Calculated properties

When AgS2TaO7 (Cmcm) is calculated with evGW@r2SCAN, the onset energy of strong light absorption (abs. coeff. 10/μm) is 6.790 eV, the spectral reflectance at 589 nm is 8.674 %, the real refractive index (589 nm) is 1.835, the absorption index k at 589 nm is 0.000, the real refractive index (193 nm) is 2.277 and the absorption index k at 193 nm is 0.110.
When CoGe (P63/mmc) (started as P63/mmc) is calculated with DFT (LDA) (remark: doubtful: it includes the strain energy of another functional's geometry), the total energy with respect to the C2/m structure is 59.98 meV atom⁻¹.
When Ba2SrMoO6 (Fm-3m) is calculated with DFT (LDA), the CBM effective mass is 0.73 m₀.
When BaSrHfS4 (Cmmm) ((001) plane strained biaxially by -0.5%) is calculated with DFT-r2SCAN (remark: doubtful), the directional harmonic mean hole mass ⟨1/m_h*⟩⁻¹ is 0.876 m₀.
When Ag2CdGeSeTe3 (Aem2) (Cm ordering, 42% unlike pairs) is calculated with DFT-PBEsol, the energy measured from that of the Cm ordering with an unlike-pair fraction of 50% is 0.864 meV atom⁻¹.
We ran DFT-HSE06 on Ga6AlP6As (R3m) and found that its lattice parameter a is 3.881 Å, its c-axis lattice parameter is 66.56 Å, its D_calc is 4.051 g/cm³, its mean NN distance is 2.369 Å, its min. P–1NN distance is 2.361 Å and its longest P bond length in the first coordination shell is 2.373 Å.
Experimentally, CsPbF3 (R3c) has a = 6.85, c = 16.12 Å (neutron powder diffraction). Experimentally, CsPbF3 (Pm-3m) has a density of 6 g/cm³. We ran DFT-r2SCAN on rhombohedral CsPbF3 and found that its lattice parameter a is 6.894 Å, its c-axis lattice parameter is 16.06 Å, its D_calc is 5.985 g/cm³ and its mean NN distance is 2.491 Å.
When BaAg2Ga (R-3m) is calculated with PET-OMAD-S (machine-learned potential), the heat of formation is -0.2 eV per atom.
We ran DFT-HSE06 on Zn3HgSSe3 (Pm) and found that its onset energy of strong light absorption (abs. coeff. 10/μm) is 3.247 eV, its spectral reflectance at 589 nm is 21.18 %, its real refractive index (589 nm) is 2.692, its absorption index k at 589 nm is 0.179, its real refractive index (193 nm) is 2.501 and its absorption index k at 193 nm is 1.561.
When Sc4PtAuAg6 (I4mm) is calculated with r2SCAN+rVV10+SOC, the volume is 18 A^3/atom.
We ran DD-RSH-CAM on C6HCl2N3O6 (C2) (at 1.5 GPa) and found that its theoretical direct gap E_g,dir is 5.406 eV.
When MoReIrGe (F-43m) (cell parameters taken from MoMnIrGe) is calculated with DFT-PBEsol, the theoretical E_g is 0.0 eV.
When URh2Ge2 (P4/nmm) is calculated with DFT-PBEsol (remark: not the ground state), the heat of formation is -0.5 eV per atom.
When CsAg3F6 (Cmmm) is calculated with DFT-r2SCAN, the D_calc is 5.418 g/cm³, the mean NN distance is 2.200 Å, the lattice parameter a is 8.184 Å, the unit-cell edge length b is 11.75 Å and the average of the 8 shortest interatomic distances from the Cs site is 2.980 Å.
When Cd3Be2Se5 (Imm2) is calculated with DFT-PBEsol, the volume is 23 A^3/atom.
We ran DFT-PBEsol on AgCr4MnSe8 (F-43m) and found that its lattice parameter a is 10.49 Å, its D_calc is 5.760 g/cm³, its mean NN distance is 2.468 Å, its min. Ag–1NN distance is 2.514 Å and its longest Ag bond length in the first coordination shell is 2.514 Å.